Simulation summary

PBEsol+DMFT gives tetragonal FeCo2Mg4 [I4/mmm, no. 139] (using the FeCo2Al4 cell parameters) a long-time d-shell moment in the paramagnet (maximum over sites) of 1.599 μ_B and a largest equal-time local magnetic moment of any d shell of 1.960 μ_B.

DFT-HSE06 predicts that tetragonal Sr2PdH4 [I4/mmm, no. 139] has a Debye temperature derived from elastic moduli of 286.5 K.

DFT-PBEsol predicts that tetragonal Ta3W2Ti [P4/mmm, no. 123] has an average DOS within approximately ±0.2 eV of the Fermi level of 1.132 states/eV per atom, a VRH shear modulus G of 68.43 GPa, a Young's modulus E in the Hill approximation of 185.4 GPa, a second-order elastic constant C11 of 335.0 GPa, a second-order elastic constant C12 of 149.0 GPa and a second-order elastic constant C13 of 163.0 GPa.

LAK gives trigonal YAlWO6 [P312, no. 149] a m_h* (harmonic average over directions) of 1.832 m_e.

BEEF-vdW predicts that Cu2SnS3 [Imm2] (at 3 GPa) has a mean atomic volume of 20.2 Å³ per atom. In experiments on Cu2SnS3 (Cc) at ambient pressure, the volume is 20.06 Å³/atom (293 K, diffraction).

N12 predicts that tetragonal Ga4SbAsBi2 [I-4, no. 82] has a mean atomic volume of 28.7 Å³ per atom.

DFT-r2SCAN predicts that orthorhombic InAl4N5 [Imm2, no. 44] ((001)-plane biaxial strain: -2%) has a distance from aluminum to the furthest atom in its first coordination sphere of 1.910 Å and an out-of-plane strain ε_⊥ for the (001) orientation of 2.142 %.

SevenNet-0 (machine-learned potential) predicts that tetragonal Y2Zr2Ag [I4/mmm, no. 139] (remark: doubtful: it relaxed to a cell whose proportions differ from the given one's by over 8%) has a frequency of the lowest Γ-point optical mode (negative values denote imaginary frequencies) of 53.66 1/cm.

DFT-r2SCAN predicts that cubic Ba2IrNiO6 [Fm-3m, no. 225] has a formation energy from the elements of -1.92 eV/atom.

DFT-HSE06 gives hexagonal Li10N3Br [P-6m2, no. 187] ((0001)-plane biaxial strain: +2%) a mean atomic volume of 13.3 Å³ per atom.

DFT-r2SCAN gives In4PAs2Sb [I-4] a Debye temperature derived from elastic moduli of 246.1 K.

DFT-r2SCAN predicts that rhombohedral B2AsSb [R3m, no. 160] (+1.5% axial strain in the [1-100] direction) has a mean atomic volume of 16.1 Å³ per atom.

HSE06+D3(BJ) predicts that rhombohedral GeSbSe3 [R-3, no. 148] has a mean atomic volume of 25.1 Å³ per atom.

optB88-vdW gives cubic CdLa3O [Pm-3m, no. 221] (+2% axial strain in the [110] direction) (remark: doubtful) an average DOS within approximately ±0.2 eV of the Fermi level of 0.693 states/eV per atom.

DFT-PBEsol gives orthorhombic Na2VI3F [Immm, no. 71] (remark: without LO-TO splitting) a maximum zone-center phonon frequency (no LO-TO splitting) of 422 1/cm.

DFT-PBEsol gives Ta3W2Nb [Cmm2] a calculated electronic band gap of 0.00 eV.

DFT-r2SCAN gives Li3MoO3F3 [R3] (+2% biaxial strain in the (0001) plane, other dimensions held) a mean nearest-neighbour (NN) spacing of 1.907 Å, a shortest F–X distance (X in the first shell) of 1.995 Å and a distance from fluorine to the furthest atom in its first coordination sphere of 2.138 Å.

DFT-PBEsol gives rhombohedral YNaOS [R-3m, no. 166] a mean atomic volume of 17.7 Å³ per atom.

DFT-PBEsol gives monoclinic Sn2Cd2Se3Te [Pm, no. 6] a mean atomic volume of 31.0 Å³ per atom.

PET-OMAD-S (machine-learned potential) gives rhombohedral Cd2In3AlO8 [R-3m, no. 166] a second-order elastic constant C44 of 43.97 GPa, a ν_VRH of 0.369, an aggregate compressional wave velocity V_P of 5.450 km/s, a v_t (polycrystal) of 2.483 km/s and a Debye temperature derived from elastic moduli of 354.4 K.

RPA@r2SCAN predicts that cubic AlP has a formation energy from the elements of -0.82 eV/atom. Measurements on it find a formation enthalpy of -164.4 kJ/mol (zincblende, 298.15 K).

DFT-r2SCAN predicts that trigonal CdHg3Sn4Se4 [P3m1, no. 156] has a formation energy from the elements of -0.22 eV/atom.

DFT-PBEsol predicts that tetragonal HfAlC2 [P4/mmm, no. 123] has a mean atomic volume of 11.2 Å³ per atom.

DFT-PBEsol gives K2NiF4-type Sr2MnO4 ((100)-plane biaxial strain: -1.2%) (remark: not the ground state; without LO-TO splitting) a maximum zone-center phonon frequency (no LO-TO splitting) of 563 1/cm.